Simulation summary

Calculations on Au incorporated on the Al sublattice ($\mathrm{Au_{Al}}$) in Al2 Mg1 O4 (I4$_1$/amd, #141) (1-in-8 replacement) with GGA-PBEsol (remark: doubtful) yield a calculated widest band gap in the vicinity of the Fermi level of 1.569 eV.
With HSE06 hybrid DFT, we obtain for Bi1 O5 Sr1 V1 (P-1, #2) a calculated widest band gap in the vicinity of the Fermi level of 4.172 eV and a calculated energy gap between occupied and unoccupied states of 4.172 eV.
With HSE06+D3(BJ), we obtain for As incorporated on the Te sublattice ($\mathrm{As_{Te}}$) (site 3 of 3) in Ga4 In4 Se5 Te3 (Pm, #6) (1-in-6 replacement) a calculated widest band gap in the vicinity of the Fermi level of 0.833 eV and a calculated energy gap between occupied and unoccupied states of 0.000 eV.
Calculations on K incorporated on the Cs sublattice ($\mathrm{K_{Cs}}$) (next to 1 Cl and 5 I) in Cl1 Cs4 I3 (Cmmm, #65) (1-in-16 replacement) with HSE06 hybrid DFT yield a calculated widest band gap in the vicinity of the Fermi level of 4.795 eV and a calculated energy gap between occupied and unoccupied states of 4.795 eV.
Calculations on Nb incorporated on the Ti sublattice ($\mathrm{Nb_{Ti}}$) in C6 Si5 Ti1 (R3, #146) (1-in-4 replacement) with GFN1-xTB (tight binding) yield a calculated widest band gap in the vicinity of the Fermi level of 0.886 eV and a calculated energy gap between occupied and unoccupied states of 0.000 eV.
Calculations on Mn substituting for Fe in Sr3HfFe2O9 (P-3m1) (1 in 6) with HSE06 hybrid DFT yield a calculated widest band gap in the vicinity of the Fermi level of 0.768 eV and a total magnetic moment per cell of 23 μ_B.
With N12, we obtain for a neutral vacancy on the Mn sublattice ($\mathrm{V_{Mn}}$) in Mn1 Sn1 Te4 Tl2 (I-42m, #121) (32-atom host supercell) (remark: not the ground state) a calculated widest band gap in the vicinity of the Fermi level of 0.249 eV and a calculated energy gap between occupied and unoccupied states of 0.000 eV.
Calculations on Ac1 Bi1 K2 Se4 (P2/m, #10) with GGA-PBEsol yield a calculated widest band gap in the vicinity of the Fermi level of 1.730 eV and a calculated energy gap between occupied and unoccupied states of 1.730 eV.
With optB88-vdW, we obtain for N incorporated on the O sublattice ($\mathrm{N_{O}}$) in O1 P1 Sc1 Sr1 (Pmc2$_1$, #26) (1-in-8 replacement) a calculated widest band gap in the vicinity of the Fermi level of 1.462 eV and a calculated energy gap between occupied and unoccupied states of 0.000 eV.
With mBJ, we obtain for Sb incorporated on the P sublattice ($\mathrm{Sb_{P}}$) (site 3 of 3) in Al7 As4 P3 (Cm, #8) (16.7% Sb-doped) a calculated widest band gap in the vicinity of the Fermi level of 1.990 eV and a calculated energy gap between occupied and unoccupied states of 1.990 eV.
Calculations on Gd incorporated on the Hf sublattice ($\mathrm{Gd_{Hf}}$) in cotunnite HfO$_2$ (Pnma, #62) (12.5% Gd-doped) with HSE06 hybrid DFT yield a calculated widest band gap in the vicinity of the Fermi level of 4.575 eV and a calculated energy gap between occupied and unoccupied states of 0.000 eV. Experiment gives HfO2 (phase not stated) a band gap of 6.0 eV (gate oxide).
Calculations on a neutral Zn vacancy (4-fold site) in Zn2HfO4 (Imma) (28-atom cell) with DD-r2SCANH (remark: doubtful: the moment doesn't fit the electron count, so bands are partly filled on this k-mesh) yield a calculated widest band gap in the vicinity of the Fermi level of 2.503 eV, a calculated energy gap between occupied and unoccupied states of 0.000 eV, a total magnetic moment per cell of 1.5 μ_B and a highest spin magnetic moment among all atomic sites of 0.527 μ_B.
Calculations on Re incorporated on the Ga sublattice ($\mathrm{Re_{Ga}}$) in wurtzite GaP (P6$_3$mc, #186) (12.5% Re-doped) with mBJ yield a calculated widest band gap in the vicinity of the Fermi level of 0.298 eV and a calculated energy gap between occupied and unoccupied states of 0.276 eV. Measurements on GaP (P63mc) find a band gap of 2.19 eV (nanostructure, film, 10 K, photoluminescence excitation).
With r2SCAN meta-GGA, we obtain for neutral interstitial I ($\mathrm{I_{i}}$) in Ba1 Fe1 I1 O6 (P312, #149) (27-atom host supercell) (remark: not the ground state) a calculated widest band gap in the vicinity of the Fermi level of 0.764 eV and a calculated energy gap between occupied and unoccupied states of 0.363 eV.
Calculations on Ge incorporated on the Sb sublattice ($\mathrm{Ge_{Sb}}$) (site 4 of 6) in Al3 In5 Sb8 (Amm2, #38) (1-in-16 replacement) with MS0 yield a calculated widest band gap in the vicinity of the Fermi level of 0.430 eV and a calculated energy gap between occupied and unoccupied states of 0.000 eV.
Calculations on a neutral Sr-on-Ba antisite defect ($\mathrm{Sr_{Ba}}$) (site 1 of 2) in Ba2 Pb1 Se4 Sr1 (P2/m, #10) (32-atom host supercell) with evGW0@r2SCAN yield a calculated widest band gap in the vicinity of the Fermi level of 3.447 eV and a calculated energy gap between occupied and unoccupied states of 3.447 eV.
With HSE06 hybrid DFT, we obtain for Ca1 Cl3 Rb1 (R3c, #161) a calculated widest band gap in the vicinity of the Fermi level of 6.646 eV and a calculated energy gap between occupied and unoccupied states of 6.646 eV.
With HSE06 hybrid DFT, we obtain for Al incorporated on the Si sublattice ($\mathrm{Al_{Si}}$) (site 4 of 4) in C3 Hf1 Si2 (P3m1, #156) (6.25% Al-doped) (remark: doubtful) a calculated widest band gap in the vicinity of the Fermi level of 1.539 eV, a total magnetic moment per cell of 0.000 μ_B and a highest spin magnetic moment among all atomic sites of 0.000 μ_B.
Calculations on a neutral vacancy on the S sublattice ($\mathrm{V_{S}}$) (site 2 of 2) in Cd3 S4 Se2 Zn3 (P-4m2, #115) (24-atom host supercell) with DD-r2SCANH yield a calculated widest band gap in the vicinity of the Fermi level of 2.426 eV and a calculated energy gap between occupied and unoccupied states of 2.426 eV.
With HSE06 hybrid DFT, we obtain for F incorporated on the O sublattice ($\mathrm{F_{O}}$) (site 5 of 8) in Ge1 Hf2 O8 Sn1 (Pm, #6) (1-in-16 replacement) a calculated widest band gap in the vicinity of the Fermi level of 3.188 eV and a calculated energy gap between occupied and unoccupied states of 0.000 eV.
Calculations on K4Cu2SbBi (Amm2) with HSE06 hybrid DFT yield a calculated widest band gap in the vicinity of the Fermi level of 1.411 eV and a calculated energy gap between occupied and unoccupied states of 1.411 eV.
With HSE06 hybrid DFT, we obtain for Hf1 N4 O6 Ti5 (Cm, #8) a calculated widest band gap in the vicinity of the Fermi level of 2.931 eV and a calculated energy gap between occupied and unoccupied states of 2.931 eV.
Calculations on Zn incorporated on the Bi sublattice ($\mathrm{Zn_{Bi}}$) in Bi2 O2 Se1 (I4/mmm, #139) (1-in-10 replacement) with r2SCAN+D4 yield a calculated widest band gap in the vicinity of the Fermi level of 1.075 eV and a calculated energy gap between occupied and unoccupied states of 0.000 eV.
Calculations on Cd incorporated on the In sublattice ($\mathrm{Cd_{In}}$) in Ga2 In6 O8 Pt1 (Fm-3m, #225) (1-in-12 replacement) with HSE06 hybrid DFT yield a calculated widest band gap in the vicinity of the Fermi level of 0.480 eV, a total magnetic moment per cell of 1 μ_B and a highest spin magnetic moment among all atomic sites of 0.069 μ_B.
With vdW-DF2, we obtain for FeC$_6$N$_6$H$_8$O$_2$ (C2/m, #12) a calculated widest band gap in the vicinity of the Fermi level of 0.928 eV and a calculated energy gap between occupied and unoccupied states of 0.306 eV.
Calculations on Ta incorporated on the Nb sublattice ($\mathrm{Ta_{Nb}}$) (site 1 of 2) in NbS$_3$-I (P-1, #2) (1-in-8 replacement) with vdW-DF-cx yield a calculated widest band gap in the vicinity of the Fermi level of 0.270 eV and a calculated energy gap between occupied and unoccupied states of 0.270 eV. When undoped NbS3 (P-1) is measured, the band gap is 1.0 eV (photoconduction edge).
Calculations on Na2SrSnI6 (R3) with DD-RSH-CAM yield a calculated widest band gap in the vicinity of the Fermi level of 4.613 eV and a calculated energy gap between occupied and unoccupied states of 4.613 eV.
Calculations on a neutral Ba vacancy (site 1 of 2) in Ba3As2P (P-62m) (36-atom cell) with HSE06 hybrid DFT (remark: doubtful) yield a calculated widest band gap in the vicinity of the Fermi level of 0.366 eV.
Calculations on Se substituting for S in In2S3 (R-3c) (1 in 24) with r2SCAN meta-GGA yield a calculated widest band gap in the vicinity of the Fermi level of 0.932 eV and a calculated energy gap between occupied and unoccupied states of 0.932 eV. In the lab, undoped In2S3 (β, I41/amd) shows a band gap of 2.1 eV (indirect).
Calculations on Ga substituting for Sb in chalcostibite CuSbS2 (Pnma) (1 in 8) with B3PW91 yield a calculated widest band gap in the vicinity of the Fermi level of 1.931 eV and a calculated energy gap between occupied and unoccupied states of 1.931 eV. When undoped CuSbS2 (Pnma) is measured, the band gap is 1.5 eV (approximate).
With M06-2X, we obtain for neutral interstitial O ($\mathrm{O_{i}}$) in Al1 Li1 O6 Pb2 (R3, #146) (40-atom host supercell) a calculated widest band gap in the vicinity of the Fermi level of 4.808 eV and a calculated energy gap between occupied and unoccupied states of 4.808 eV.
Calculations on H substituting for O (5-fold site) in YAlO3 (Pnma) (4.17% H) with MN15 yield a calculated widest band gap in the vicinity of the Fermi level of 5.525 eV, a calculated energy gap between occupied and unoccupied states of 3.323 eV, a total magnetic moment per cell of 1 μ_B and a highest spin magnetic moment among all atomic sites of 0.289 μ_B.